{"compound": "BaMg₃Te₄", "space_group": "#121", "method": "HSE", "theoretical band-gap energy [eV]": 1.9}
{"compound": "TaV₂Si", "space_group": "#131", "method": "r²SCAN", "theoretical band-gap energy [eV]": 0.0}
{"compound": "Ba2PbI6", "space_group": "P-3", "method": "HSE", "theoretical band-gap energy [eV]": 3.1}
{"compound": "BiMnO₂(OH)", "space_group": "#9", "method": "BEEF-vdW", "theoretical band-gap energy [eV]": 1.2}
{"compound": "ordered Li₂Ba₀.₅Sr₀.₅Te₂", "space_group": "#123", "method": "HSEsol", "theoretical band-gap energy [eV]": 1.9}
{"compound": "Sc₃SnB₄", "space_group": "#166", "system": "NM calculation", "method": "GGA-PBE", "theoretical band-gap energy [eV]": 0.0}
{"compound": "Rb₂AgCrCl₆", "space_group": "#164", "method": "r2SCAN+rVV10", "theoretical band-gap energy [eV]": 2.0}
{"compound": "NaMgN", "space_group": "#129", "method": "HSE", "theoretical band-gap energy [eV]": 1.9}
{"compound": "BaSi(BO₃)₂", "space_group": "#148", "method": "DD-r2SCANH with spin-orbit coupling", "theoretical band-gap energy [eV]": 8.6}
{"compound": "AgInI₂", "space_group": "#140", "method": "rev-vdW-DF2", "theoretical band-gap energy [eV]": 0.7}
{"compound": "Sr₃SbBr₃", "space_group": "#221", "method": "HSE06 with spin-orbit coupling", "theoretical band-gap energy [eV]": 2.0}
{"compound": "cubic BaSnO₃", "measured": "band gap 3.17 eV (cubic perovskite, single crystal, 5 K, optical absorption)", "method": "HSE", "theoretical band-gap energy [eV]": 2.6}
{"compound": "alpha-NaN₃", "method": "HSE", "theoretical band-gap energy [eV]": 5.4}
{"compound": "LaB₃O₆", "space_group": "#15", "method": "HSE", "theoretical band-gap energy [eV]": 7.4}
{"compound": "ThRuSe₃", "space_group": "#62", "method": "r2SCAN+rVV10", "theoretical band-gap energy [eV]": 0.6}
{"compound": "MnTi4N5", "space_group": "I4/mmm", "method": "r²SCAN", "theoretical band-gap energy [eV]": 0.0}
{"compound": "TaI₄Br", "space_group": "#85", "method": "HSE", "theoretical band-gap energy [eV]": 1.9}
{"compound": "CoBe2", "space_group": "Fd-3m", "method": "GGA-PBE", "theoretical band-gap energy [eV]": 0.0}
{"compound": "Cr₅Ga", "space_group": "#12", "method": "HSE06+D3", "theoretical band-gap energy [eV]": 0.3}
{"compound": "Ag₂Ba₃O₆", "space_group": "#139", "method": "r²SCAN", "theoretical band-gap energy [eV]": 0.0}
{"compound": "ZrSe2I2", "space_group": "C2/m", "method": "r2SCAN+rVV10", "theoretical band-gap energy [eV]": 1.4}
{"compound": "AgAsSe₂", "space_group": "#55", "measured": "AgAsSe2 (rocksalt (B1), Fm-3m): band gap 0.9 eV", "method": "HSE", "theoretical band-gap energy [eV]": 0.0}
{"compound": "LiZn2AlSe4", "space_group": "I-42m", "method": "HSE", "theoretical band-gap energy [eV]": 3.2}
{"compound": "CsPaSe₃", "space_group": "#166", "method": "HSE", "theoretical band-gap energy [eV]": 1.5}